DFT results

At the RPBE level, Al1 Cu2 Ru1 in No. 216 shows a volume of 13.3 Å^3/atom.

According to GGA-PBEsol, Ge2 O6 Ti1 in No. 5 has a volume of 15.1 Å^3/atom.

At the DFT-LDA level, CaZrO3 in P3m1 shows a volume of 12.1 Å^3/atom. When CaZrO3 (Pm-3m) is measured, the volume is 12.99 Å³/atom (diffraction).

At the r²SCAN level, Ge1 Sn1 in No. 186 shows a volume of 28.7 Å^3/atom.

According to rev-vdW-DF2, C4 Pb1 Si4 Sn1 in No. 156 (+0.8% biaxial strain in the (0001) plane) has a volume of 15.2 Å^3/atom.

At the SevenNet-0 (machine-learned potential) level, Ni4In7Sb in R3m shows a volume of 20.0 Å^3/atom.

According to MS2, rock-salt lead(II) telluride has a volume of 33.3 Å^3/atom. Experimentally, it has a volume of 33.73 Å³/atom (diffraction).

At the GGA-PBEsol level, DyNiSb in F-43m shows a volume of 20.5 Å^3/atom. In experiments on it, the volume is 20.92 Å³/atom (diffraction).

According to MACE-MPA-0 (machine-learned potential), hausmannite (trimanganese tetroxide) (remark: not the ground state) has a volume of 12.0 Å^3/atom. Experimentally, it has a volume of 11.21 Å³/atom (diffraction).

At the GGA-PBE level, tetragonal lanthanum carbide in No. 139 (+0.8% uniaxial strain along [001]) shows a volume of 17.2 Å^3/atom. In experiments on unstrained LaC2 (I4/mmm), the volume is 16.95 Å³/atom (diffraction).

According to PET-OMat-S (machine-learned potential), wurtzite cuprous chloride in No. 186 (+1.5% biaxial strain in the (0001) plane) has a volume of 20.0 Å^3/atom. Measurements on unstrained CuCl (P63mc) find a volume of 21.25 Å³/atom (diffraction).

At the r²SCAN level, Al2PAs in R3m (-1.2% biaxial strain in the (11-20) plane) shows a volume of 21.4 Å^3/atom.

According to MACE-MPA-0 (machine-learned potential), bcc elemental sodium has a volume of 36.6 Å^3/atom. When it is measured, the volume is 39.49 Å³/atom (293 K, diffraction).

At the MACE-MPA-0+D3(BJ) (machine-learned potential) level, Al1 In4 N5 in No. 12 (+2% biaxial strain in the (001) plane) shows a volume of 12.1 Å^3/atom.

According to PET-OMat-S (machine-learned potential), B2 N3 Sc1 in No. 12 has a volume of 9.1 Å^3/atom.

At the SevenNet-0 (machine-learned potential) level, Ag1 F1 S1 Sr1 in No. 129 shows a volume of 19.4 Å^3/atom.